Calculated properties

BaYF5 (P4/mmm)
functional: r²SCAN
remark: without LO-TO splitting
highest optical phonon frequency at Γ: 437 1/cm

L10 NiFe, +1.5% uniaxial strain along [100]
functional: LDA
cell volume per atom: 10 Å³ per atom
measured: unstrained NiFe (P4/mmm): volume 11.49 Å³/atom (diffraction)

Cu₂ZnI₄ (No. 111)
functional: PET-OMat-S (machine-learned potential)
stiffness matrix element C44: 17.83 GPa
polycrystalline Poisson's ratio ν (Hill average): 0.278
longitudinal sound speed in the polycrystalline material: 2.758 km/s
transverse sound velocity vt of the polycrystalline aggregate: 1.530 km/s
Debye temperature (elastic): 159.9 K

HfZrO₄ (No. 31), +3% uniaxial strain along [100], other dimensions held
functional: rev-vdW-DF2
computed min. direct gap: 3.373 eV

NiRhF₆ (No. 148), +1.2% biaxial strain in the (0001) plane
functional: HSE
net magnetization: 0.4 Bohr magnetons per atom

BaSrAsI (No. 160), -0.8% biaxial strain in the (11-20) plane
functional: HSE
remark: without LO-TO splitting
highest optical phonon frequency at Γ: 148 1/cm

Li2TiF6 (P-31m)
functional: r²SCAN
volumetric mass density: 3.227 g/cm3
average nearest-neighbour interatomic distance: 1.908 angstrom
a-axis lattice constant: 4.856 angstrom
lattice constant c: 4.429 angstrom
mean Li-site bond distance (CN = 6): 2.009 angstrom
measured: a = 4.88, c = 4.55 Å (Li2ZrF6 type, high-pressure phase)

Lu₂HfN₃ (No. 164), on the lattice of Y2HfN3
functional: r²SCAN
average nearest-neighbour interatomic distance: 2.348 angstrom
mean Lu-site bond distance (CN = 6): 2.409 angstrom

LiAlSiO₄ (No. 82)
functional: SCAN+rVV10
cell volume per atom: 11 Å³ per atom
measured: LiAlSiO4 (Pna21): volume 11.54 Å³/atom (diffraction)

TeO₂ (No. 5)
functional: HSE06+BSE
refractive index at 589 nm including excitonic effects: 2.567
measured: TeO2 (amorphous): refractive index 2.2 (at 589 nm)

Hf₂TiO₆ (No. 12)
functional: GGA-PBEsol
ΔEf: -3.3 eV/atom

SrCu₂S₂ (No. 139)
functional: r²SCAN
ΔEf: -1.1 eV/atom

Mg2Zn3Se3TeS (Cm)
functional: HSE
remark: doubtful: it includes the strain energy of another functional's geometry
Mg₂Zn₃Se₃Te₂–Mg₂Zn₃Se₃S₂ mixing energy (Cm endmembers as reference): 18.49 meV/atom

Mg₆GaSn (No. 38)
functional: HISS
cell volume per atom: 22 Å³ per atom

Mg₃ZnIn₂ (No. 123)
functional: LDA
cell volume per atom: 21 Å³ per atom

Ga2Al2N3Sb (Cmm2)
functional: GGA-PBEsol
cell volume per atom: 15 Å³ per atom

Pb₂CdSnSe₄ (No. 160), +1.6% uniaxial strain along [0001]
functional: GGA-PBEsol
remark: doubtful: the gap is so narrow that the bands may be crossed or inverted
computed VBM–CBM gap: 0.1 eV

Cu3Au-type TiIr₃, +1% biaxial strain in the (001) plane
functional: SevenNet-0 (machine-learned potential)
min. optical phonon freq. at Γ (imag. as negative): 71.26 1/cm

BaSe (No. 194)
functional: GGA-PBEsol
GH: 20.32 GPa
Hill-averaged Young's modulus: 51.90 GPa
stiffness matrix element C11: 57.70 GPa
stiffness matrix element C12: 29.00 GPa
stiffness matrix element C13: 22.54 GPa

CsScO₂ (No. 166)
functional: r²SCAN
cell volume per atom: 16 Å³ per atom

MgPd2Ga (Fm-3m)
functional: LDA
stiffness matrix element C44: 78.13 GPa
polycrystalline Poisson's ratio ν (Hill average): 0.406

Ti₄PtCu (No. 123)
functional: LDA
electronic DOS in a window of about ±0.2 eV centered on the Fermi energy: 0.742 states/eV per atom

AuIn₂ (No. 123)
functional: HSE
remark: doubtful
⟨vF⟩: 10.97 10⁵ m/s

WRuCoIr (No. 47)
functional: r²SCAN
remark: without LO-TO splitting
highest optical phonon frequency at Γ: 221 1/cm

CaMgTe2 (R-3m)
functional: LDA
min. optical phonon freq. at Γ (imag. as negative): 85.07 1/cm

Zr₈Sn₃Ge (No. 107)
functional: HSE12s
cell volume per atom: 22 Å³ per atom

LaYIn₂O₆ (No. 31)
functional: r2SCAN+D3(BJ)-ATM
direction-averaged optical dielectric constant: 4.357
zero-frequency electronic refractive index (directional average): 2.087

AlAsO4 (Cmmm)
functional: GGA-PBEsol
transverse sound velocity vt of the polycrystalline aggregate: 5.319 km/s
Debye temperature (elastic): 838.5 K

SrScAg₅ (No. 119)
functional: LDA
electronic DOS in a window of about ±0.2 eV centered on the Fermi energy: 0.576 states/eV per atom

Bi₂InO₄F (No. 12)
functional: r²SCAN
static dielectric constant ε0: 37

KSmSe₂ (No. 166), at 1.5 GPa
functional: GGA-PBEsol
volumetric strain: -3.999 %

AgHS (No. 39)
functional: LC-ωPBE
computed min. direct gap: 8.619 eV